| Crystal | Space group | System | Method | Remark | Result | expt. |
|---|---|---|---|---|---|---|
| Pd4NiAgSn2 | Pmmm | - | MS1 | - | density of states within about 0.2 eV of the Fermi level 0.418 states/eV per atom | - |
| Zr$_{2}$RuGe$_{2}$ | #127 | +1% uniaxial deformation along [110], cell otherwise fixed | r2SCAN+SOC | - | density of states within about 0.2 eV of the Fermi level 0.315 states/eV per atom; energy relative to the unstrained cell 1.682 meV/atom; uniaxial stress, positive in tension 3.064 GPa | - |
| TiNbTe | P4/nmm | on the lattice of TiNbSe | LDA | - | density of states within about 0.2 eV of the Fermi level 0.765 states/eV per atom | - |
| MgCrBr$_{6}$ | #148 | - | PBEsol | - | density of states within about 0.2 eV of the Fermi level 0.505 states/eV per atom; spin polarisation near the Fermi level 90.15 %; largest spin moment on one atom 2.473 μB | - |
| TiNbSn$_{2}$As$_{2}$ | #99 | biaxially strained by +3% in the (001) plane | PBEsol | - | density of states within about 0.2 eV of the Fermi level 0.421 states/eV per atom; energy relative to the unstrained cell 26.09 meV/atom; mean in-plane stress, positive in tension 6.673 GPa | - |
| TiCoNi$_{2}$Ge$_{2}$ | #99 | - | HSE12s | - | density of states within about 0.2 eV of the Fermi level 0.262 states/eV per atom; spin polarisation near the Fermi level -13.31 %; largest spin moment on one atom 2.611 μB | - |
| AsP$_{3}$ | #160 | - | LDA | - | density of states within about 0.2 eV of the Fermi level 0.195 states/eV per atom; mean Fermi velocity 6.597 10⁵ m/s | - |
| Ti$_{3}$Mo$_{2}$C$_{2}$N$_{3}$ | #160 | P = 16 GPa | rSCAN | - | density of states within about 0.2 eV of the Fermi level 0.397 states/eV per atom | - |
| TiRuAl5 | P4/mmm | -3% biaxial strain in the (001) plane, other dimensions held | rMS-RPBEl | - | density of states within about 0.2 eV of the Fermi level 0.362 states/eV per atom; energy relative to the unstrained cell 26.24 meV/atom; mean in-plane stress, positive in tension -9.027 GPa | - |
| PdPt$_{2}$Sb$_{2}$ | #166 | uniaxial [11$\bar{2}$0] strain of +1% | r2SCAN | - | density of states within about 0.2 eV of the Fermi level 0.356 states/eV per atom; energy relative to the unstrained cell 0.368 meV/atom; uniaxial stress, positive in tension 0.620 GPa | - |
| Zr$_{2}$STe$_{3}$ | #6 | with the lattice vectors of Ti$_{2}$STe$_{3}$ | HSE06 | - | density of states within about 0.2 eV of the Fermi level 0.192 states/eV per atom | - |
| Hf$_{3}$Zr$_{3}$CoBi$_{2}$ | #189 | biaxially strained by -1% in the (0001) plane | r2SCAN | - | density of states within about 0.2 eV of the Fermi level 0.731 states/eV per atom; energy relative to the unstrained cell 2.851 meV/atom; mean in-plane stress, positive in tension -2.086 GPa | - |
| TaV$_{2}$C | #63 | - | WC | - | density of states within about 0.2 eV of the Fermi level 0.443 states/eV per atom | - |
| PuNi$_{5}$ | #191 | biaxially strained by +0.5% in the (0001) plane | PBEsol+SOC | - | density of states within about 0.2 eV of the Fermi level 1.819 states/eV per atom; largest spin moment on one atom 4.329 μB; largest orbital moment on one atom, in size 3.088 μB | - |
| Ba$_{2}$TiTaO$_{6}$ | #225 | - | r2SCAN | - | density of states within about 0.2 eV of the Fermi level 0.227 states/eV per atom | - |
| BaAg2Pd | Cmcm | -0.8% biaxial strain in the (100) plane | r2SCAN | - | density of states within about 0.2 eV of the Fermi level 0.358 states/eV per atom; energy relative to the unstrained cell 0.725 meV/atom; mean in-plane stress, positive in tension -0.421 GPa | - |
| CuBi | #51 | - | LDA | - | density of states within about 0.2 eV of the Fermi level 0.336 states/eV per atom | - |
| epsilon-Ni$_{3}$N | - | biaxially strained by +1% in the (10$\bar{1}$0) plane | PBEsol | - | density of states within about 0.2 eV of the Fermi level 0.606 states/eV per atom; energy relative to the unstrained cell 1.821 meV/atom; mean in-plane stress, positive in tension 3.019 GPa | - |
| Ce$_{2}$CN$_{2}$O$_{2}$ | #164 | - | PBEsol+SOC | - | density of states within about 0.2 eV of the Fermi level 1.734 states/eV per atom; largest spin moment on one atom 0.840 μB; largest orbital moment on one atom, in size 0.753 μB | - |
| bcc Sb | - | - | r2SCAN | - | density of states within about 0.2 eV of the Fermi level 0.594 states/eV per atom; mean Fermi velocity 14.78 10⁵ m/s | - |
| Cu$_{3}$Tl$_{2}$SeS | #160 | - | BEEF-vdW | - | density of states within about 0.2 eV of the Fermi level 0.308 states/eV per atom | - |
| GeTe$_{3}$ | #123 | - | SCAN+rVV10 | doubtful | density of states within about 0.2 eV of the Fermi level 0.393 states/eV per atom; mean Fermi velocity 11.11 10⁵ m/s | - |
| Co$_{4}$Pd$_{3}$Ni$_{3}$ | #156 | +2% uniaxial deformation along [11$\bar{2}$0], cell otherwise fixed | r2SCAN | - | density of states within about 0.2 eV of the Fermi level 1.032 states/eV per atom; spin polarisation near the Fermi level -72.60 %; largest spin moment on one atom 2.081 μB | - |
| Pb2FeMoO6 | Fm-3m | on the lattice of Ba2FeMoO6 | WC | - | density of states within about 0.2 eV of the Fermi level 0.211 states/eV per atom; spin polarisation near the Fermi level -99.25 %; largest spin moment on one atom 3.606 μB | - |
| YTaGe | I4/mmm | on the lattice of YZrGe | vdW-DF3-opt2 | - | density of states within about 0.2 eV of the Fermi level 1.044 states/eV per atom | - |
| VO$_{2}$(R) | - | uniaxial [110] strain of -0.75% | MN15-L | - | density of states within about 0.2 eV of the Fermi level 0.417 states/eV per atom; spin polarisation near the Fermi level 100 %; largest spin moment on one atom 1.261 μB | - |
| ScAl$_{2}$Ga$_{6}$ | #191 | - | vdW-DF-cx | - | density of states within about 0.2 eV of the Fermi level 0.435 states/eV per atom | - |
| WRu$_{2}$Ga | #123 | - | r2SCAN-L | - | density of states within about 0.2 eV of the Fermi level 0.630 states/eV per atom; mean Fermi velocity 4.661 10⁵ m/s | - |
| Cu$_{3}$InS$_{6}$ | #65 | - | HSE06 | - | density of states within about 0.2 eV of the Fermi level 0.408 states/eV per atom | - |
| Ca2Co3NiSi4 | C222 | - | HSE06 | - | density of states within about 0.2 eV of the Fermi level 0.288 states/eV per atom | - |
| CoNi | #129 | - | optB86b-vdW | - | density of states within about 0.2 eV of the Fermi level 1.174 states/eV per atom; mean Fermi velocity 2.842 10⁵ m/s; spin polarisation near the Fermi level -72.50 %; largest spin moment on one atom 1.602 μB | CoNi (alloy, Fm-3m): ordered moment 1.8 μB (for Co, neutron diffuse scattering) |
| GdPdGe | P-62m | - | LDA+U | - | density of states within about 0.2 eV of the Fermi level 0.306 states/eV per atom; spin polarisation near the Fermi level 7.14 %; largest spin moment on one atom 6.922 μB | - |